Calculated properties

We ran optB86b-vdW on K2CaI2F2 in I4/mmm and found that its theoretical minimum direct band gap is 4.04 eV.

We ran DFT (r2SCAN) on Sc2TcAl in P4/mmm and found that its net magnetic moment μ is 0.00 μ_B/atom.

We ran DFT (r2SCAN) on TiAl2 in I4_1/amd and found that its net magnetic moment μ is 0.00 μ_B/atom.

When Mn2SnS3 in P-3m1 is calculated with r²SCAN+rVV10, the net magnetic moment μ is 0.00 μ_B/atom.

When MgNiN in P-6m2 is calculated with a learned potential, quasi-harmonic to first order, on a structure that the potential relaxed and DFT didn't, the thermal expansion coefficient along the c axis at 300 K from a machine-learned potential is 1.1 ppm/°C.

When Zn(OH)F (Pnma) is measured, the volume is 9.38 Å³/atom (diffraction). When Zn(OH)F in Pmn21 is calculated with DFT (r2SCAN), the V/N is 9.0 Å3/atom.

When 2H-copper scandium oxide is calculated with DFT (r2SCAN), the density ρ is 4.59 g/cm³, the energy relative to competing phases is 9 meV per atom and the atomisation energy per atom is 5.99 eV atom⁻¹.

When Cu2WS4 (copper tungsten sulfide) in P-42m is calculated with r²SCAN+rVV10, the electron effective mass is 1.08 m₀.